Within DFT-r2SCAN, PtCuKS3 [Cmcm, no. 63] is found to have a volume of 21 A^3/atom.
SnSO8Se [P-3, no. 147] was studied in r2SCAN+rVV10, where its volume equals 13 A^3/atom.
NaKB2Te2O10 [Pna21, no. 33] was studied in DFT-r2SCAN, where its volume equals 12 A^3/atom.
La6Zn4O13 [Cm] was studied in r2SCAN+U, where its volume equals 14 A^3/atom.
Within DFT-HSE06, MgLi4Sb2 [R-3m, no. 166] is found to have a volume of 20 A^3/atom.
Within DFT-r2SCAN, RaO [P63/mmc, no. 194] is found to have a volume of 27 A^3/atom.
Within DFT-r2SCAN, N-Nb2O5 [C2/m, no. 12] is found to have a volume of 14 A^3/atom. In the lab, Nb2O5 (C2/c) shows a volume of 11.91 Å³/atom (diffraction).
Within r2SCAN+rVV10, Al3NaGe [P4/nmm, no. 129] is found to have a volume of 19 A^3/atom.
Within DFT-HSE06, Hf3Mg2O8 [P63mc, no. 186] is found to have a volume of 12 A^3/atom.
InLa4RbTe4 [P2/m, no. 10] was studied in r2SCAN+rVV10, where its volume equals 37 A^3/atom.
KCuHfSe3 [P21/m] was studied in DFT-r2SCAN, where its volume equals 25 A^3/atom.
Ga4GeBiAs2 [Pmm2, no. 25] was studied in DFT-r2SCAN, where its volume equals 25 A^3/atom.
Cu2HgSnTeS3 [Cm] was studied in DFT-HSE06, where its volume equals 24 A^3/atom.
Within DFT-r2SCAN, KHf2N3 [P63/mmc] is found to have a volume of 14 A^3/atom.
Cu2Lu2Ba3O5Te2 [I4/mmm, no. 139] was studied in SCAN, where its volume equals 19 A^3/atom.
Within r2SCAN+U+rVV10, NaCuO2 [C2/m] is found to have a volume of 11 A^3/atom. Experiment gives it a volume of 11.45 Å³/atom (diffraction).
PtSb32O47 [P1] was studied in r2SCANh, where its volume equals 17 A^3/atom.
Ga2BeGeAs4 [I-42m, no. 121] was studied in DFT-r2SCAN, where its volume equals 21 A^3/atom.
Al3GaCaO7 [C2, no. 5] was studied in DFT-HSE06, where its volume equals 13 A^3/atom.
Within DFT-r2SCAN, Ru3Y5 [P4/mmm, no. 123] is found to have a volume of 24 A^3/atom.
Within HSE06+D3, InCd2LiS4 [C2/m, no. 12] is found to have a volume of 23 A^3/atom.
Mn4BaO8 [I4/m, no. 87] was studied in DFT-r2SCAN, where its volume equals 11 A^3/atom.
B4O3N2 [Cmcm, no. 63] was studied in DFT-r2SCAN, where its volume equals 10 A^3/atom.
Ir2Os2Ti3Si [Pn-3m, no. 224] was studied in DFT-r2SCAN, where its volume equals 14 A^3/atom.
Tl2Ba21F48 [Immm] was studied in DFT-r2SCAN, where its volume equals 19 A^3/atom.
Within r2SCAN+rVV10, InLiSeS [P-3m1, no. 164] is found to have a volume of 24 A^3/atom.
Within DFT-r2SCAN, V4Al3FePb4Sr4O24 [P-43m, no. 215] is found to have a volume of 11 A^3/atom.
CaGe3 [R-3m] was studied in r2SCAN+rVV10, where its volume equals 23 A^3/atom.
Within DFT-r2SCAN, SnB6 [P-3m1, no. 164] is found to have a volume of 11 A^3/atom.
Within DFT-r2SCAN, UAl3 [I4/mmm] is found to have a volume of 20 A^3/atom. Measurements on UAl3 (Pm-3m) find a volume of 19.23 Å³/atom (diffraction).
TiPd7I [P-1] was studied in r2SCAN+rVV10, where its volume equals 17 A^3/atom.
Mn6Fe4Ge5Si [Cm] was studied in DFT-r2SCAN, where its volume equals 14 A^3/atom.